First-principles data

Cd1 O1 Sc2 Zr1 (P4/mmm)
functional: LDA
ΔH_f: -1.56 eV/atom

Fe1 Mn2 Ti3 (P4/mmm)
functional: MACE-MPA-0 (machine-learned potential)
ΔH_f: -0.34 eV/atom

Hg4 Mg1 S1 Te4 (I4̄m2), at 1.5 gigapascals
functional: r2SCAN
remark: without LO-TO splitting
highest Γ-point phonon frequency: 280 1/cm

TiSi2 (P21/m)
functional: MACE-MPA-0 (machine-learned potential)
highest Gamma-point phonon wavenumber of the calculated cell: 394.6 1/cm

Ge5 Sn1 (Imm2), ε_biax = +4.5% in the (010) plane
functional: HSEsol
strain energy per atom: 45.11 meV per atom
average in-plane stress (tensile positive): 6.161 GPa

Ge9 Pb1 (I4̄m2)
functional: MACE-MPA-0 (machine-learned potential)
ΔH_f: 0.07 eV/atom

rutile GeO2 (P42/mnm), -0.75% biaxial strain in the (110) plane
functional: OFR2
V/N: 9.3 Å3/atom
expt.: unstrained GeO2 (P42/mnm): volume = 9.26 Å³/atom (diffraction)

Ge1 Si5 (I4̄m2), uniaxially strained by -3% along [110], zero transverse strain
functional: PET-OMat-S (machine-learned potential)
strain energy per atom: 8.412 meV per atom
σ_uniaxial (tensile > 0): -4.342 GPa

As1 Li1 Sr1 (P4/nmm)
functional: HISS+SOC
remark: without LO-TO splitting
highest Γ-point phonon frequency: 397 1/cm

Ca1 I6 In2 Pb1 (R3)
functional: HSE06
theoretical band gap: 3.16 eV

Al3 Mo1 Rh2 (P4/mmm)
functional: PBEsol
V/N: 13.7 Å3/atom

CaAg5 (F-43m)
functional: WC
density of states within about 0.2 eV of the Fermi energy: 0.422 states/eV per atom

C3 Ge1 Sn1 Zr3 (Amm2)
functional: PBEsol
ΔH_f: 0.29 eV/atom

Co1 Ta2 (I4/mcm), ε_biax = +1% in the (110) plane
functional: EAM (force field)
softest optical mode frequency at q = 0 (negative if unstable): 63.16 1/cm

Au1 In2 La3 (P4/mmm)
functional: HSE12
theoretical band gap: 0.00 eV

Ag1 Au1 Na6 O2 (P6̄m2)
functional: r2SCAN
softest optical mode frequency at q = 0 (negative if unstable): -37.19 1/cm